Simulation summary

r²SCAN gives tetragonal Ga2Zn3Hf [P4/mmm] a modulus of rigidity of 66 GPa and an elastic modulus (E) of 163 GPa.

r²SCAN predicts that monoclinic CoFe2MnSc2 [C2/m] has a formation energy from the elements of -0.20 eV/atom.

PBE predicts that orthorhombic AlAuBa2Ge2 [Imm2] has a total magnetic moment per atom of 0.00 μB/atom.

r2SCAN+U predicts that goethite (FeO2H) [Pnma] has a maximum atomic magnetic moment μ_max of 3.92 Bohr magnetons, a spontaneous magnetization of 0.00 T and a lowest energy among non-FM spin configurations, referenced to FM of -160 meV per magnetic atom. Experiment gives it an ordered moment of 4 μB (α (goethite), for Fe) and a saturation magnetisation of 0.0025 T (goethite, weak moment from uncompensated spins at vacancies).

a fit to the RPA's screening (on r2SCAN's bands) predicts that tetragonal SnHgCs2Po4 [I-42m] has an inverse screening length μ of 1.10 Å⁻¹.

r²SCAN gives triclinic ReO5P [P-1] an incompressibility of 77 GPa.

PBE gives VPt3 [P63/mmc] (no spin) an average volume per atom of 15.0 Å^3/atom. Measurements on VPt3 (Pm-3m) find a volume of 14.49 Å³/atom (diffraction).

PBE gives rhombohedral SnSc2Te [R-3m] a calculated band gap E_g of 0.00 eV.

r2SCAN linear response, Monte Carlo gives trigonal Cr2CCl2 [P-3m1] (transition: Néel) a Néel temperature from linear-response theory of 1258 K.

r2SCAN+D4 predicts that ScH2(BH4) [Pban] has a formation energy from the elements of -0.36 eV/atom.

r²SCAN gives tetragonal MnCuYBaO5 [P4/nmm] a total magnetic moment per atom of 0.33 μB/atom.

r²SCAN predicts that tetragonal CuBiRaS3 [P4/nmm] has a formation energy from the elements of -0.99 eV/atom.

r2SCAN+U gives triclinic Mn3F8 [P-1] a formation energy from the elements of -2.81 eV/atom.

PBEsol predicts that tetragonal Pd2SrGe2 [I4/mmm] has a total magnetic moment per atom of 0.00 μB/atom.

r2SCAN+rVV10 predicts that hexagonal GdN3H6 [P6_3/m] has an average volume per atom of 7.7 Å^3/atom.

r²SCAN predicts that tetragonal CoMn2As [I4_1/amd] has a maximum atomic magnetic moment μ_max of 3.94 Bohr magnetons, a spontaneous magnetization of 0.26 T, an absolute spin polarisation at the Fermi level of 25 % and a lowest energy among non-FM spin configurations, referenced to FM of -96 meV per magnetic atom.

r2SCAN+rVV10 predicts that tetragonal N2H8MnCl6 [I4/m] has an average volume per atom of 13.3 Å^3/atom.

r2SCAN+rVV10 gives monoclinic AcGeN [C2/m] a total magnetic moment per atom of 0.00 μB/atom.

r²SCAN gives Tl2SnO2F2 [I4/mmm] a formation energy from the elements of -1.80 eV/atom.

HSE06 predicts that monoclinic NbLiF6 [C2/m] has a calculated smallest direct gap of 7.46 eV.

r²SCAN predicts that tetragonal Fe4ThAs2 [P4_2/mnm] has a calculated density of 9.08 g/cm3, an energy above the lowest-energy combination of other phases of 145 meV/atom, a cohesive energy per atom of 4.74 eV/atom and a N(E_F) of 0.51 per eV per atom.

r²SCAN predicts that cubic PdCo3H [Pm-3m] has a total magnetic moment per atom of 1.12 μB/atom.

r²SCAN predicts that orthorhombic SnCdK2 [Cmcm] has a calculated density of 3.39 g/cm3 and a cohesive energy per atom of 1.80 eV/atom.

r²SCAN predicts that rhombohedral NiSr9 [R3m] (ISPIN = 1) has a formation energy from the elements of 0.02 eV/atom.

PBE predicts that tetragonal AlCoLiH5 [P4/nmm] has a calculated density of 2.87 g/cm3, an energy above the lowest-energy combination of other phases of 38 meV/atom, a cohesive energy per atom of 2.89 eV/atom and a N(E_F) of 0.04 per eV per atom.

r2SCAN+rVV10 predicts that MgAu7Sb [Amm2] has a formation energy from the elements of -0.12 eV/atom.

PBE gives cubic InPd2Gd [Fm-3m] a modulus of rigidity of 24.5 GPa and an elastic modulus (E) of 68 GPa.

r2SCAN+U gives Li4CoCr3O8 [P2/m] a maximum atomic magnetic moment μ_max of 2.40 Bohr magnetons, a spontaneous magnetization of 0.00 T and a lowest energy among non-FM spin configurations, referenced to FM of -50 meV per magnetic atom.

r²SCAN gives tetragonal FeHf4P [P4/mcc] a total magnetic moment per atom of 0.14 μB/atom.

r2SCAN+rVV10 predicts that CsLaSe2 [R-3m] has a total magnetic moment per atom of 0.00 μB/atom.

r2SCAN+rVV10 gives triclinic NbI5 [P-1] a calculated density of 5.23 g/cm3, an energy above the lowest-energy combination of other phases of -47 meV/atom and a cohesive energy per atom of 2.87 eV/atom. As measured, NbI5 (monoclinic, P21/c) has a density of 5.29 g/cm³ (single crystal).

PBE predicts that half-Heusler BiPtLa [F-43m] has an average volume per atom of 28.2 Å^3/atom.